Calculated properties

Calculations on a neutral vacant Hf site (site 1 of 2) in PbNi4Hf4Si3 (P-43m, no. 215) (24 atoms per supercell) with PBEsol yield an average outward movement of the atoms coordinating the defect site of -0.165 angstrom and a maximum host-atom displacement of 0.165 angstrom.
Calculations on the (001) surface plane of BaTeO3 (P2_1/m, no. 11) (20.3 Å thick layer) with HSE06@PBE yield a calculated bandgap energy of 3.8 eV. Measurements on BaTeO3 (P21/m) find an optical gap of 3.8 eV (from a Tauc plot for direct transitions, at an unstated temperature, by diffuse reflectance, on a powder).
With PBE, we obtain for ordered KCl0.5Br0.5 (R-3m, no. 166) a calculated Eg^dir of 4.696 eV.
Calculations on an Al dopant on a Ge site (site 2 of 4) in Ge2SiN4 (Pm, no. 6) (1 out of 8) with PBEsol+D3(BJ) (remark: doubtful) yield a total magnetization of the cell of 0.029 Bohr magnetons and a maximum local spin moment of 0.004 Bohr magnetons.
Calculations on the (11-20) surface plane of AlInMgO4 (R3m, no. 160) (4.9 Å thick layer) with MACE-MPA-0 (machine-learned potential) yield a specific surface energy of 1.1 J m⁻².
Calculations on α-PbF2 with PBE yield an E_f of -2.4 eV/atom. In the lab, PbF2 (Pnma) shows a formation enthalpy of -664 kJ/mol (orthorhombic).
With PBE, we obtain for GeSeS (I2_12_12_1, no. 24) a calculated bandgap energy of 1.7 eV.
Calculations on dhcp Cu with PET-OMat-S (machine-learned potential) yield a volume per atom of 12 Å³/atom. In experiments on Cu (Fm-3m), the volume is 11.49 Å³/atom (180 K, diffraction).
With PBE+D3(BJ), we obtain for a freestanding sheet of ordered In0.5Ga0.5S0.5Se0.5 (P3m1, no. 156) (N = 4 layers) a calculated Eg^dir of 0.709 eV.
Calculations on ordered Ge0.5Sn0.5HfO4 (P-4m2, no. 115) with HSE06@PBE yield a calculated bandgap energy of 5.7 eV.
Calculations on the (11-20) surface plane of KNO3 (R3m, no. 160) (8.3 Å thick layer) with PBE0@PBE yield a CBM depth below vacuum of 1.9 eV.
Calculations on TaZrC2 (P4/mmm, no. 123) with r2SCAN yield an electronic density of states near the Fermi level (within about 0.2 eV) of 0.269 states/eV per atom and an average Fermi velocity of 7.946 10⁵ m/s.
Calculations on a neutral vacant Zn site in ordered Mg0.6Zn0.4O (R-3m, no. 166) (40 atoms per supercell) with r2SCAN yield a total magnetization of the cell of 2 Bohr magnetons and a maximum local spin moment of 0.207 Bohr magnetons.
Calculations on a neutral vacant O site (site 4 of 6) in ordered Mg0.375Zn0.625O (Cm, no. 8) (relative to the pure elements, supercell of 32 atoms) with PBE yield a defect formation energy of 3.7 eV.
With PBEsol, we obtain for As substituting for S (site 1 of 4) in MgZn3S4 (Pm) (1 in 16) a total magnetization of the cell of 0.999 Bohr magnetons and a maximum local spin moment of 0.278 Bohr magnetons.
Calculations on the (10-10) surface plane of MoTiN2 (P-3m1, no. 164) (9.8 Å thick layer) with r2SCAN+SOC (remark: doubtful: it includes the strain energy of another functional's geometry) yield a specific surface energy of 2.1 J m⁻².
Calculations on the (100) surface of PdNiGe2 (Pmn21) (7.1 Å film) with PBE yield a specific surface energy of 1.2 J m⁻².
Calculations on a neutral Ca interstitial in Sr4CaCl10 (Immm) (30-atom cell) with PBEsol (remark: doubtful: the moment doesn't fit the electron count, so bands are partly filled on this k-mesh) yield a total magnetization of the cell of 1.652 Bohr magnetons and a maximum local spin moment of 0.276 Bohr magnetons.
With PBE0@PBE, we obtain for a sheet of InBr (Cmcm) (2 layers) an ionization energy of 5.0 eV.
Calculations on the (001) surface plane of rock-salt LaTe (6.4 Å thick layer) with PBE yield an electronic density of states near the Fermi level (within about 0.2 eV) of 0.539 states/eV per atom.
With revPBE, we obtain for the (11-20) surface plane of ordered Sc0.5Al0.5N (P3m1, no. 156) (5.0 Å thick layer) (remark: doubtful: it includes the strain energy of another functional's geometry) a specific surface energy of 1.4 J m⁻².
With r2SCAN, we obtain for the (0001) surface plane of rhombohedral In2O3 (4.9 Å thick layer) a CBM depth below vacuum of 4.1 eV. In experiments on In2O3 (Ia-3), the electron affinity is 4.45 eV.
Calculations on a freestanding sheet of InTe (R3m, no. 160) (N = 2 layers) with vdW-DF-cx (remark: doubtful) yield an ionization energy of 5.0 eV.
With PBE, we obtain for beta-Si3N4 (P63/m) a calculated bandgap energy of 4.3 eV. As measured, Si3N4 (amorphous) has a band gap of 5.0 eV (approximate value).
Calculations on ordered GaP0.25As0.5Sb0.25 (P3m1, no. 156) with PBE yield a unit-cell parameter a of 4.092 angstrom and a c of 13.51 angstrom.
With r2SCAN, we obtain for GeSb2Te4 (R3m, no. 160) a calculated bandgap energy of 0.2 eV.
With PBE, we obtain for the (110) surface of WGeSi (I4mm) (11.6 Å film) a specific surface energy of 2.0 J m⁻².
Calculations on a sheet of WMoSe4 (Pmmn) (3 layers) with PBE+D3(BJ) yield an ionization energy of 4.9 eV.
Calculations on neutral C at an interstitial site in rock-salt HfN (N-rich environment, 32 atoms per supercell) with LDA yield a defect formation energy of 4.6 eV.
Calculations on Rb4F2BrCl (P4/m, no. 83) with r2SCAN yield an E_f of -2.4 eV/atom.
Calculations on the (0001) surface plane of α-quartz GeO2 (13.4 Å thick layer) with PBE yield an ionization energy of 8.3 eV.
With PBEsol, we obtain for the (010) surface of GeSiO4 (P21/c) (4.3 Å film) an ionization energy of 8.7 eV.